{"formula": "Ga8Te3Se5", "sg": "P3m1", "case": "+3% biaxial strain in the (0001) plane", "xc": "r2SCAN+D3(BJ)", "lattice constant a [Å]": 3.995, "lattice constant c [Å]": 32.19, "density [g/cm³]": 4.984, "mean distance to the nearest neighbour [Å]": 2.503, "shortest distance from Te to its first shell of neighbours [Å]": 2.642, "longest distance from Te to its first shell of neighbours [Å]": 2.644}
{"formula": "hexagonal ZrO", "sg": "P-62m", "case": "at 20 GPa", "xc": "r2SCAN meta-GGA", "lattice constant a [Å]": 5.132, "lattice constant c [Å]": 3.128, "density [g/cm³]": 7.488, "mean distance to the nearest neighbour [Å]": 2.139, "shortest distance from Zr to its first shell of neighbours [Å]": 2.107, "longest distance from Zr to its first shell of neighbours [Å]": 2.202}
{"formula": "C14 TiCr2", "sg": "P63/mmc", "xc": "r2SCAN meta-GGA", "lattice constant a [Å]": 4.855, "lattice constant c [Å]": 7.785, "density [g/cm³]": 6.347, "mean distance to the nearest neighbour [Å]": 2.519, "shortest distance from Ti to its first shell of neighbours [Å]": 2.780, "longest distance from Ti to its first shell of neighbours [Å]": 2.957, "experiment": "a = 4.932, c = 8.005 Å (diffraction)"}
{"formula": "Ti3Mo", "sg": "Immm", "xc": "r2SCAN meta-GGA", "lattice constant a [Å]": 3.198, "lattice constant b [Å]": 4.569, "lattice constant c [Å]": 9.119, "density [g/cm³]": 5.971, "mean distance to the nearest neighbour [Å]": 2.643, "shortest distance from Mo to another atom [Å]": 2.594}
{"formula": "FeIn2SnO6", "sg": "R-3", "case": "no spin", "xc": "GGA-PBEsol", "lattice constant a [Å]": 5.491, "lattice constant c [Å]": 13.08, "density [g/cm³]": 7.297, "mean distance to the nearest neighbour [Å]": 1.998}
{"formula": "YNiAl3", "sg": "Pnma", "case": "+1.5% uniaxial strain along [010]", "xc": "r2SCAN meta-GGA", "lattice constant a [Å]": 8.097, "lattice constant b [Å]": 4.086, "lattice constant c [Å]": 10.55, "density [g/cm³]": 4.347, "mean distance to the nearest neighbour [Å]": 2.523, "shortest distance from Y to its first shell of neighbours [Å]": 3.026, "experiment": "YNiAl3 (Pnma): a = 8.153 Å (polycrystal, X-ray powder diffraction, on the paper's own axes)"}
{"formula": "PtNO2F6", "sg": "Cmmm", "case": "-1.6% uniaxial strain along [010]", "xc": "r2SCAN+D3(BJ)", "lattice constant a [Å]": 6.564, "lattice constant b [Å]": 6.767, "lattice constant c [Å]": 5.584, "density [g/cm³]": 4.754, "mean distance to the nearest neighbour [Å]": 1.671, "shortest distance from F to its first shell of neighbours [Å]": 1.892}
{"formula": "HgO", "sg": "P3221", "case": "+2% uniaxial strain along [11-20]", "xc": "HSE06+D3", "remark": "doubtful: two programs disagree under rev-vdW-DF2", "lattice constant a [Å]": 3.676, "lattice constant c [Å]": 8.828, "mean distance to the nearest neighbour [Å]": 2.030, "shortest distance from O to its first shell of neighbours [Å]": 2.029, "longest distance from O to its first shell of neighbours [Å]": 2.030, "experiment": "unstrained HgO (trigonal, P3121): a = 3.577, c = 8.681 Å"}
{"formula": "In4NPAs2", "sg": "P3m1", "xc": "r2SCAN meta-GGA", "lattice constant a [Å]": 4.088, "lattice constant c [Å]": 13.47, "density [g/cm³]": 5.572, "mean distance to the nearest neighbour [Å]": 2.439, "shortest distance from P to its first shell of neighbours [Å]": 2.526, "longest distance from P to its first shell of neighbours [Å]": 2.554}
{"formula": "Ti2Al", "sg": "Cmcm", "xc": "GGA-PBEsol", "lattice constant a [Å]": 2.945, "lattice constant b [Å]": 14.26, "lattice constant c [Å]": 4.612, "density [g/cm³]": 4.208, "mean distance to the nearest neighbour [Å]": 2.759}
{"formula": "C14H8AuP6O2", "sg": "P-1", "case": "at 3 GPa", "xc": "rVV10", "lattice constant a [Å]": 4.537, "lattice constant b [Å]": 6.375, "lattice constant c [Å]": 13.17, "density [g/cm³]": 2.776, "mean distance to the nearest neighbour [Å]": 1.314, "mean distance from the Au site to its 4 nearest neighbours [Å]": 2.396}
{"formula": "LaYSn2Sb2O12", "sg": "P31m", "case": "+0.75% biaxial strain in the (0001) plane", "xc": "r2SCAN meta-GGA", "lattice constant a [Å]": 5.362, "lattice constant c [Å]": 10.09, "density [g/cm³]": 5.954, "mean distance to the nearest neighbour [Å]": 2.062, "shortest distance from La to its first shell of neighbours [Å]": 2.321, "longest distance from La to its first shell of neighbours [Å]": 2.321}
{"formula": "Ga3Al3P4As2", "sg": "P3m1", "xc": "HSE06 hybrid DFT", "lattice constant a [Å]": 3.918, "lattice constant c [Å]": 19.19, "density [g/cm³]": 3.671, "mean distance to the nearest neighbour [Å]": 2.381}
{"formula": "ZrTiO4", "sg": "P2/c", "xc": "r2SCAN meta-GGA", "lattice constant a [Å]": 4.907, "lattice constant b [Å]": 5.190, "lattice constant c [Å]": 5.053, "density [g/cm³]": 5.286, "mean distance to the nearest neighbour [Å]": 1.930, "β of the conventional cell [°]": 97.41, "experiment": "ZrTiO4 (orthorhombic, Pbcn): density = 5.15 g/cm³ (theoretical density from unit cell)"}
{"formula": "M-Nb2O5", "sg": "I4/mmm", "case": "+2% uniaxial strain along [110]", "xc": "HSE06 hybrid DFT", "lattice constant a [Å]": 20.58, "lattice constant c [Å]": 3.765, "density [g/cm³]": 4.431, "mean distance to the nearest neighbour [Å]": 1.848, "shortest distance from O to its first shell of neighbours [Å]": 1.758, "longest distance from O to its first shell of neighbours [Å]": 2.008, "experiment": "unstrained Nb2O5 (M, I4/mmm): a = 20.44 Å (single crystal, single-crystal X-ray diffraction), density = 4.4 g/cm³ (X-ray density)"}
{"formula": "Ca2PtO4", "sg": "Cmmm", "xc": "GGA-PBEsol", "lattice constant a [Å]": 6.754, "lattice constant b [Å]": 9.183, "lattice constant c [Å]": 3.226, "density [g/cm³]": 5.631, "mean distance to the nearest neighbour [Å]": 2.137}